First-principles data

compound & symmetry & case & theory & remark & calculated bandgap energy [eV] & experiment \\
\hline
Ba$_2$CuLiO$_4$ & #123 & - & HSEsol & - & 1.8 & - \\
FI$_2$La & - & sheet & HSE06+D3 & - & 3.8 & - \\
chalcopyrite As$_2$GeZn & #122 & - & DFT-HSE06 & - & 1.0 & band gap = 1.15 eV \\
CoMoTa & #74 & superlattice with 1/1 periodicity & DFT (LDA) & - & 0.0 & - \\
Ag$_2$AlY & #225 & - & DFT-HSE06 & - & 0.0 & - \\
CdLaSi & #109 & - & DFT-r2SCAN & - & 0.0 & - \\
BaMgBiH & P4/nmm & - & DFT (LDA) & - & 0.6 & - \\
BaCu$_6$Si$_2$Sr & #11 & superlattice with 2/2 periodicity & DFT-PBEsol & - & 0.0 & - \\
NaLiPbGeCl6 & R3 & - & DFT-HSE06 & - & 4.7 & - \\
AlGaN$_4$Sc$_2$ & #6 & superlattice with 2/2 periodicity & DFT-PBEsol & - & 2.6 & - \\
AsCa$_2$PPbSn & #99 & superlattice with 1/1 periodicity & DFT-HSE06 & - & 0.0 & - \\
AsGa$_4$P$_2$Sb & #8 & superlattice with 1/1 periodicity & AM05 & doubtful: the gap is so narrow that the bands may be crossed or inverted & 0.1 & - \\
Co$_2$Ga$_2$Sr & #70 & - & DFT-HSE06 & - & 0.3 & - \\
ordered Cr$_2$As$_{0.5}$P$_{0.5}$ & #123 & superlattice with 1/1 periodicity & PBEsol+DMFT & not the ground state & 0.0 & - \\
Hf$_2$S$_7$TeZr$_2$ & #8 & - & SCAN+rVV10 & - & 0.0 & - \\
Al$_2$Np & #191 & - & DFT-HSE06 & - & 0.0 & Al2Np (MgCu2 type, Fd-3m): band gap = 0 eV (metallic, no gap) \\
AsInSeZn & #160 & - & HSE03 & - & 0.8 & - \\
Heusler FeCo2Ge & Fm-3m & - & HISS & - & 0.0 & - \\
Ti2Ir2SiGe & Pmn21 & - & DFT-HSE06 & - & 0.0 & - \\
Ir$_2$La$_2$Zn & #71 & - & vdW-DF-cx & - & 0.0 & - \\
RhTi$_2$ & #139 & - & PBEsol+DMFT & - & 0.0 & RhTi2 (phase not stated): band gap = 0 eV (a metal, no gap) \\
Al$_2$GaInP$_2$Sb$_2$ & #1 & - & MN15 & - & 2.8 & - \\
AlAuS$_2$ & #156 & - & DSH & - & 2.4 & - \\
GePd$_2$SiTi$_2$ & #11 & superlattice with 2/2 periodicity & DFT-r2SCAN & - & 0.0 & - \\
Ag$_6$Cu$_4$ScZr & #31 & superlattice with 2/2 periodicity & DFT-r2SCAN & - & 0.0 & - \\
AlCa$_4$Zn$_2$ & #166 & - & HISS & - & 0.0 & - \\
Ti4GeB2P & P-6m2 & - & DFT (LDA) & - & 0.0 & - \\
Ca$_2$HfSb$_4$Ti & #10 & superlattice with 1/1 periodicity & DFT-HSE06 & - & 0.0 & - \\
ClH$_2$I$_3$Y$_2$ & #156 & - & Hartree-Fock & - & 10.2 & - \\
CaCo$_4$Ga$_4$Sr & #13 & superlattice with 2/2 periodicity & DFT-PBEsol & - & 0.0 & - \\
BCuHg$_2$S$_2$Se$_2$ & #5 & superlattice with 1/1 periodicity & DFT-HSE06 & - & 0.9 & - \\
WPt2Co & Cmcm & - & DFT-r2SCAN & - & 0.0 & - \\